{"compound": "ZrRhAs", "space_group": "F-43m, #216", "method": "r2SCAN meta-GGA", "formation enthalpy [eV atom⁻¹]": -1.16}
{"compound": "monoclinic double perovskite Sr2MnTeO6", "method": "derived from the RPA on the spins' coupling (on r2SCAN+U's orbitals)", "ΔE_RPA = E(FM) − E(lowest antiparallel order) [meV per magnetic atom]": 16}
{"compound": "PbCdF6", "space_group": "R-3, #148", "method": "r2SCAN meta-GGA", "formation enthalpy [eV atom⁻¹]": -2.24}
{"compound": "CaSc4O6", "space_group": "C2/m", "method": "r2SCAN meta-GGA", "total magnetic moment per atom [Bohr magnetons per atom]": 0.00}
{"compound": "Li2AgF3", "space_group": "P-3m1, #164", "method": "AFQMC on the volume (with the RPA's size correction)", "bulk modulus K calculated with AFQMC [GPa]": 85.4, "V_AFQMC [Å³/atom]": 10.01, "auxiliary-field quantum Monte Carlo correction to the volume [%]": 2.7}
{"compound": "AuBe5-type ZrNi5", "system": "(331) surface", "method": "r2SCAN meta-GGA", "surface energy [J/m^2]": 2.50}
{"compound": "Ca2TiWO6", "space_group": "P21/c", "method": "r2SCAN+U", "maximum local magnetic moment [μB]": 0.85, "μ_0M [T]": 0.00, "ferromagnetic stabilization energy relative to the lowest competing magnetic order [meV per magnetic atom]": -14}
{"compound": "Hf5Sn3", "space_group": "P63/mcm, #193", "method": "r2SCAN meta-GGA", "bulk elastic modulus [GPa]": 122}
{"compound": "Zr3SiO8", "space_group": "I-42m, #121", "method": "AFQMC on cohesion (against r2SCAN)", "ΔE_coh (AFQMC − DFT) [eV atom⁻¹]": 0.10}
{"compound": "Fe3Co4Al", "space_group": "P4/mmm, #123", "method": "r2SCAN+DMFT at 600 K with a fixed double counting", "magnetic-ion contribution to the states at the poorer edge of the DMFT gap (0 if there is no gap or a wide band sets it) [%]": 0.00, "DMFT average long-lived local moment per Fe atom [μB]": 2.42}
{"compound": "CdCN2", "space_group": "R-3m", "method": "r2SCAN meta-GGA", "bulk elastic modulus [GPa]": 99}
{"compound": "C54-titanium disilicide", "method": "revTPSS", "calculated bandgap [eV]": 0.00, "observed": "band gap = 0 eV (a metal, no gap)"}
{"compound": "IrIn2", "space_group": "Fm-3m, #225", "method": "r2SCAN meta-GGA", "mass density [g/cm³]": 10.93, "energy relative to competing phases [meV atom⁻¹]": -17, "cohesive energy (E_coh) [eV atom⁻¹]": 4.26, "density of states at the Fermi level [per eV per atom]": 0.49}
{"compound": "PbGa2O4", "space_group": "Ama2, #40", "method": "AFQMC on the volume (with the RPA's size correction)", "bulk modulus K calculated with AFQMC [GPa]": 66.7, "V_AFQMC [Å³/atom]": 15.08, "auxiliary-field quantum Monte Carlo correction to the volume [%]": -0.5, "observed": "volume = 15.07 Å³/atom (diffraction)"}
{"compound": "CoHf2N2", "space_group": "I4/mmm, #139", "method": "r2SCAN meta-GGA", "total magnetic moment per atom [Bohr magnetons per atom]": 0.16}
{"compound": "BaAlSiH", "space_group": "P3m1, #156", "method": "r2SCAN meta-GGA", "G [GPa]": 42, "elastic modulus [GPa]": 99}
{"compound": "Bi2Ge3Se6", "space_group": "R-3m, #166", "system": "non-spin-polarized", "method": "optB86b-vdW", "mean atomic volume [Å³/atom]": 25.3}
{"compound": "NpTi2O6", "space_group": "C2/m, #12", "method": "r2SCAN+U", "mean atomic volume [Å³/atom]": 12.4}
{"compound": "SnTaS2", "space_group": "P63/mmc, #194", "method": "r2SCAN+rVV10", "mean atomic volume [Å³/atom]": 20.7, "observed": "volume = 20.49 Å³/atom (diffraction)"}
{"compound": "MgSn2O5", "space_group": "C2/c, #15", "method": "derived from the RPA on formation and cohesion (on r2SCAN's orbitals)", "random-phase approximation (RPA) formation energy E_f normalized per O atom [eV]": -3.49}
{"compound": "Ca4AsCl5", "space_group": "C2/m", "method": "diffusion Monte Carlo on cohesion (with LDA's fixed nodes, against r2SCAN)", "diffusion Monte Carlo correction to the cohesive energy [eV atom⁻¹]": -0.05}
{"compound": "SrCoRuO5", "space_group": "P21/c, #14", "method": "HSE06 hybrid DFT", "calculated direct band gap [eV]": 1.96, "mass density [g/cm³]": 5.47, "energy relative to competing phases [meV atom⁻¹]": 60}
{"compound": "Ni2TiO4 (nickel orthotitanate)", "space_group": "Fd-3m, #227", "method": "r2SCAN+DMFT at 600 K, paramagnetic", "instantaneous on-site magnetic moment m_inst (DMFT) [μB]": 1.897, "DMFT local moment m_loc on long timescales [μB]": 1.86, "energy gap from paramagnetic DMFT [eV]": 4.1}
{"compound": "CrAl3", "space_group": "I4/mmm", "system": "compare: mixture", "method": "DFT (PBEsol)", "E_g (PBEsol) [eV]": 0.00}
{"compound": "YCrO3 (yttrium chromite)", "space_group": "Pnma, #62", "method": "r2SCAN meta-GGA", "G [GPa]": 106, "elastic modulus [GPa]": 271}
{"compound": "Ti6TlSb", "space_group": "Amm2", "method": "r2SCAN meta-GGA", "mean atomic volume [Å³/atom]": 18.1}
{"compound": "Mg6SiO8", "space_group": "Fm-3m, #225", "method": "derived from the RPA on the volume (on r2SCAN's orbitals)", "density (RPA) [g/cm³]": 3.505}
{"compound": "FeAlCrO4", "space_group": "Imma, #74", "method": "HSE06 hybrid DFT", "formation enthalpy [eV atom⁻¹]": -2.46}
{"compound": "Sr2FeH6", "space_group": "Fm-3m, #225", "method": "r2SCANh", "calculated direct band gap [eV]": 3.16, "mass density [g/cm³]": 3.90, "energy relative to competing phases [meV atom⁻¹]": -134}
{"compound": "K2LiInAs2", "space_group": "Cmce, #64", "method": "r2SCAN+rVV10", "G [GPa]": 18, "elastic modulus [GPa]": 45}
{"compound": "CaLaFeWO6", "space_group": "P1, #1", "method": "r2SCAN+U", "calculated direct band gap [eV]": 1.44}
{"compound": "AgAlTeSe", "space_group": "Cc", "method": "r2SCAN meta-GGA", "bulk elastic modulus [GPa]": 52}